Calculated properties

| Formula | Space group | System | measured | Functional | Result |
|---|---|---|---|---|---|
| LuCo₄As₂ | P4₂/mnm | double counting: fixed, kelvin: 600 | - | PBEsol+DMFT at 600 K with a fixed double counting | minimum of the magnetic-ion character at the VBM and at the CBM (DMFT, 0 if gapless or if the gap is set by a wide band) 0.0 % |
| Cs₂PtI₄Cl₂ | I4/mmm | - | - | hybrid DFT (HSE06) | calculated energy gap 1.05 eV |
| Cs₂Mg(TeO₃)₂ | R3̄m | - | - | DFT (r2SCAN) | heat of formation -1.71 eV per atom |
| Mo₃S₄ | P2₁/m | - | Mo3S4 (Mo6PbS8 type, R-3): band gap 0 eV (a metal, no gap) | DFT (r2SCAN) | calculated energy gap 0.00 eV |
| magnesium thioaluminate | I4̄ | - | MgAl2S4 (Pnma): band gap 4.14 eV (single crystal, 300 K, optical energy gap) | hybrid DFT (HSE06) | calculated Eg (direct) 4.57 eV; ρ_calc 2.19 g/cm3; E_hull (compound itself excluded from the hull) 9 meV/atom |
| Ru₃Sn | Pm3̄n | without spin polarization | - | DFT (r2SCAN) | heat of formation 0.42 eV per atom |
| SrFe2Si2O8 | P-3 | - | - | r2SCAN+U | calculated Eg (direct) 3.52 eV |
| Sr₂MnTcO₆ | R3̄ | - | - | DFT (r2SCAN) | total magnetic moment per atom 0.01 μB/atom |
| sodium perrhenate | P6₄22 | - | NaReO4 (I41/a): density 5.39 g/cm³ | DFT (PBE) | ρ_calc 2.72 g/cm3; crystal binding energy relative to isolated atoms 5.44 eV per atom |
| Rb₂PbBr₆ | Fm3̄m | - | - | DFT (PBE) | total magnetic moment per atom 0.00 μB/atom |
| CuAu(CN)2 | Immm | - | - | DFT (r2SCAN) | mean atomic volume 16.0 Å³ per atom |
| RuOF₂ | Cmc2₁ | - | - | r2SCAN+rVV10 | total magnetic moment per atom 0.00 μB/atom |
| Co₃OF₄ | Imm2 | - | - | r2SCAN+U | ρ_calc 4.93 g/cm3 |
| Li₃Cr₂O₅ | C2 | - | - | r2SCAN+U | ρ_calc 4.02 g/cm3; E_hull (compound itself excluded from the hull) 32 meV/atom |
| Mn2FeSbO6 | R3 | - | Mn2FeSbO6 (ilmenite-type, Fe/Sb disordered, R-3): saturation moment per atom 0.435 μB (ceramic, 10 K, SQUID magnetometry) | r2SCAN+U | maximum magnetic moment on an individual atom 4.17 Bohr magnetons; saturation magnetic polarisation Js 0.51 T; energy by which FM order is favored over the best competing order -99 meV per magnetic atom |
| Cs₂AgH₃ | P2₁/c | - | - | DFT (r2SCAN) | total magnetic moment per atom 0.00 μB/atom |